DFT results

Q: What does PET-OMat-S (machine-learned potential) give for Mn<sub>3</sub>Fe<sub>5</sub> (No. 35) (under 6 GPa pressure)?
A: The volume per atom is 10.9 Å³ per atom.

Q: What does PET-OMat-S (machine-learned potential) give for HfWSe<sub>5</sub> (No. 107) (under 1 GPa pressure)?
A: The volume per atom is 39.8 Å³ per atom.

Task: estimate the MEAM (force field) result for MnFe7 (Cmmm).
Answer: volume per atom 11.8 Å³ per atom

Task: estimate the PBEsol result for In<sub>3</sub>Te<sub>2</sub>S (No. 139) (under 6 GPa pressure).
Answer: volume per atom 24.5 Å³ per atom

Task: estimate the PBE result for KScNb<sub>2</sub>O<sub>6</sub> (No. 123).
Answer: volume per atom 12.8 Å³ per atom

Task: estimate the PET-OMAD-S (machine-learned potential) result for NaSnP (P63mc).
Answer: volume per atom 25.0 Å³ per atom

Q: What does revPBE give for TiPtSi (No. 216) (-2.4% isotropic strain within the (001) plane)?
A: The volume per atom is 17.1 Å³ per atom.

Q: What does LDA give for PbSi<sub>3</sub>C (No. 12)?
A: The volume per atom is 17.4 Å³ per atom.

Q: What does MACE-MPA-0+D3(BJ) (machine-learned potential) give for HfSi<sub>3</sub>O<sub>8</sub> (No. 71)?
A: The volume per atom is 9.0 Å³ per atom.

Q: What does SevenNet-0 (machine-learned potential) give for Co2PdPtCu4 (P4mm)?
A: The volume per atom is 12.6 Å³ per atom.

Task: estimate the MACE-MPA-0 (machine-learned potential) result for Hf<sub>3</sub>GeO<sub>8</sub> (No. 65).
Answer: volume per atom 10.5 Å³ per atom

Task: estimate the SevenNet-l3i5 (machine-learned potential) result for TiTaRu<sub>2</sub> (No. 123) (-0.5% [001] uniaxial strain).
Answer: volume per atom 15.3 Å³ per atom

Measurements on Ga2O3 (C2/m) find a volume of 10.44 Å³/atom (273 K, diffraction).
Q: What does LDA give for gallia (Ga<sub>2</sub>O<sub>3</sub>) (No. 152)?
A: The volume per atom is 13.1 Å³ per atom.

Measurements on unstrained BN (F-43m) find a volume of 5.91 Å³/atom (diffraction).
Task: estimate the PET-OMAD-S (machine-learned potential) result for w-boron nitride (-2% isotropic strain within the (10-10) plane).
Answer: volume per atom 5.7 Å³ per atom

In the lab, K2O (Fm-3m) shows a volume of 22.22 Å³/atom (diffraction).
Q: What does LDA give for antifluorite potassium monoxide (No. 225)?
A: The volume per atom is 19.7 Å³ per atom.

Experimentally, unstrained Li2MnF5 (C2/c) has a volume of 10.62 Å³/atom (diffraction).
Task: estimate the PBEsol result for Li<sub>2</sub>MnF<sub>5</sub> (No. 15) (+1% [010] uniaxial strain) (remark: not the ground state).
Answer: volume per atom 10.6 Å³ per atom